First-principles data

At the DFT-r2SCAN level, AuAg2In (P3m1) shows a density of states within about 0.2 eV of the Fermi level of 0.208 states/eV per atom.

According to DFT (LDA), NaCl-type BaTe (+1.5% axial strain along [110] at fixed cross-section) (remark: doubtful) has a mean electron effective mass of 0.29 electron masses.

According to DFT-r2SCAN, CsK3F4 (Pm-3m) (remark: doubtful: it includes the strain energy of another functional's geometry) has a formation energy of -2.85 eV per atom.

In experiments on TaPd2 (Immm), a = 2.896, b = 3.79, c = 8.397 Å (diffraction, on the paper's own axes). At the DFT-PBEsol level, TaPd2 (Immm) shows a lattice constant a of 2.851 Å, a lattice constant b of 3.835 Å, a lattice constant c of 8.379 Å, a density of 14.28 g/cm³ and a mean distance to the nearest neighbour of 2.761 Å.